Simulation summary

Q: What does Boltzmann equation in r²SCAN give for F4 Li1 Lu1 in I4₁/a?
A: The isotropic average of the lattice thermal conductivity at 300 K at the r2SCAN level is 5.33 W/m-K.
Measurements on it find a thermal conductivity of 6 W/(m K) (scheelite, 300 K).

Q: What does HSE06 give for Ag1 Li2 Sb1 in F4̄3m?
A: The theoretical minimum direct energy gap is 0.84 eV.

Q: What does r²SCAN+rVV10 give for Ca1 Mg1 Sn1 in Pnma?
A: The atomic volume is 26.6 Å^3/atom.
In experiments on it, the volume is 26.68 Å³/atom (diffraction).

Task: estimate the r²SCAN result for TlSn2Se2Cl in Pmn21.
Answer: clamped-ion permittivity ε_∞ computed with the r2SCAN functional 13.19

Q: What does r²SCAN+rVV10 give for Br2 Ga3 Sb1 Se2 in Imm2?
A: The ΔE_f is -0.64 eV atom⁻¹.

Task: estimate the G0W0 from r²SCAN (with r²SCAN's spin-orbit coupling added) result for LiPbBiF8 in I-4.
Answer: theoretical G0W0+SOC direct band gap 5.37 eV and theoretical G0W0+SOC direct–fundamental gap difference 0.00 eV

Task: estimate the r²SCAN+rVV10 result for Ag1 Ba2 K1 O4 in P4/mmm.
Answer: magnetic moment per atom 0.00 μB per atom

Task: estimate the r²SCAN result for MgGa3 in I4/mmm.
Answer: bandwidth of hyperbolic dispersion 0.00 eV, C*_ab 1, perceptual lightness L* 95, CIE a* 0.00, colour coordinate b* 1 and lowest principal plasma energy 8.21 eV